Calculated properties

formula, symmetry, system, functional, remark, result, measured
Ru3Pt5 (110), No. 123, 9.6 Å film, r2SCAN meta-GGA, -, mean distance to the closest neighbouring atom 2.621 Å; slab thickness d between the centres of the outermost atoms 7.665 Å; minimum distance between any two atoms 2.534 Å, -
HfCoSi, No. 129, "copper dopant on a cobalt site, 1 in 8", r2SCAN meta-GGA, -, DOS within ~0.4 eV of E_F 0.576 states/eV per atom, -
Mg2CrMn3S8, No. 166, "arsenic dopant on a sulfur site (next to 1 Mg and 3 Mn), 1 in 16", r2SCAN meta-GGA, -, length of lattice vector a 7.264 Å; unit cell dimension c 17.84 Å; average bond length at the dopant site (4 nearest neighbors) 2.518 Å; volumetric strain based on volume per atom 0.441 %, -
Rh8Cu (110), No. 139, 16.9 Å film, r2SCAN meta-GGA, -, vacuum work function 5.1 eV, -
Cd5Zn2S6Se, No. 160, "neutral vacant zinc site (next to 1 S and 3 Se), 42-atom cell", HSE06 hybrid DFT, "doubtful: the moment doesn't fit the electron count, so bands are partly filled on this k-mesh", calculated maximum gap around the Fermi energy 1.528 eV; calculated HOMO-LUMO gap 0.000 eV; net spin magnetization integrated over the cell 1 Bohr magnetons; highest spin moment of any atom 0.275 Bohr magnetons, -
strontium triarsenide, No. 12, -, r²SCAN+SOC, -, DOS within ~0.4 eV of E_F 0.086 states/eV per atom, -
MnPtCuAl, -, "(110) thin film, about 11 Å thick, with Ga for the outermost Al", DFT (PBEsol), -, vacuum work function 4.7 eV, -
Ta2AgAl3, No. 194, -, DFT-LDA, -, DOS within ~0.4 eV of E_F 0.310 states/eV per atom, -
Ru3Ga2Al (010), No. 65, 12.7 Å film, DFT-LDA, -, DOS within ~0.2 eV of E_F 1.017 states/eV per atom, -
BaAu2SnSe3S, No. 1, -, HSE06 hybrid DFT, -, calculated bandgap energy 1.7 eV, -
BaSr2O, No. 227, "neutral interstitial oxygen, 32-atom cell", B1WC, "doubtful: a hybrid seldom loses a moment, so this one has probably kept a false state from its start", calculated maximum gap around the Fermi energy 0.421 eV; calculated HOMO-LUMO gap 0.421 eV; net spin magnetization integrated over the cell 0.000 Bohr magnetons; highest spin moment of any atom 0.051 Bohr magnetons, -
BaCrS2, No. 129, "cesium dopant on a barium site, 1 in 8", DFT (PBEsol), "doubtful: the moment doesn't fit the electron count, so bands are partly filled on this k-mesh", net spin magnetization integrated over the cell 0.555 Bohr magnetons; highest spin moment of any atom 3.044 Bohr magnetons, -
cupric molybdate (110), No. 63, 4.8 Å film, HSE06 hybrid DFT, doubtful, highest spin moment of any atom 0.754 Bohr magnetons, -
Ti2FeCoSb2, I-42d, "(110) surface, 4.1 Å film", GAM, doubtful, net spin moment 0.2 Bohr magnetons per atom, -
Ge3Si2, No. 141, -, HSE06 hybrid DFT, -, calculated maximum gap around the Fermi energy 0.955 eV; calculated HOMO-LUMO gap 0.955 eV, "Si0.4Ge0.6 (alloy, amorphous): optical gap 1.53 eV (film, hydrogenated (about 10 at.% H), E04 gap (absorption 10^4 cm-1), photothermal deflection spectroscopy)"
NiAs-type magnesium telluride, No. 194, "yttrium dopant on a magnesium site, 1 in 18", r2SCAN meta-GGA, -, calculated maximum gap around the Fermi energy 1.361 eV; calculated HOMO-LUMO gap 0.000 eV, undoped MgTe (F-43m): band gap 3.5 eV (quoted in the Experimental column of Table 1)
ScSbSe3, No. 160, -, PET-OMAD-S+D3(BJ) (machine-learned potential), without LO-TO splitting, ω_max(Γ) 272 cm^-1, -
Ni2Al5, -, "(001) film, about 10 Å thick", BEEF-vdW, -, DOS within ~0.2 eV of E_F 0.390 states/eV per atom, -
Ba3SiO, No. 74, "neutral vacant barium site (site 1 of 2), 30-atom cell", r²SCAN+rVV10, "doubtful: the moment doesn't fit the electron count, so bands are partly filled on this k-mesh", net spin magnetization integrated over the cell 0.963 Bohr magnetons; highest spin moment of any atom 0.302 Bohr magnetons, -
CrZn6, No. 139, "nickel dopant on a zinc site (site 1 of 2), 1 in 24", r2SCAN meta-GGA, -, DOS within ~0.4 eV of E_F 0.361 states/eV per atom; degree of spin polarisation around E_F 1.24 %; net spin magnetization integrated over the cell 0.919 Bohr magnetons; highest spin moment of any atom 3.068 Bohr magnetons, -
AgCd2AlO4 (100), No. 121, 12.6 Å film, r²SCAN+rVV10, -, ionization energy 6.7 eV, -
VGeO4 (110), No. 109, 4.4 Å film, HSE06 hybrid DFT, -, mean distance to the closest neighbouring atom 1.782 Å; slab thickness d between the centres of the outermost atoms 4.027 Å; minimum distance between any two atoms 1.755 Å, -
Sc6Al2O, No. 225, -, r2SCAN meta-GGA, -, length of lattice vector a 8.829 Å, -
Ta2ReMn, No. 51, -, DFT (PBEsol), -, DOS within ~0.4 eV of E_F 0.383 states/eV per atom; modulus of rigidity (Hill average) 134.3 GPa; Hill-averaged Young's modulus 347.0 GPa; maximum phonon frequency at Γ (simulation cell) 282.4 cm^-1; Poisson's ratio (Hill) 0.292; v_L (polycrystal) 5.227 km/s, -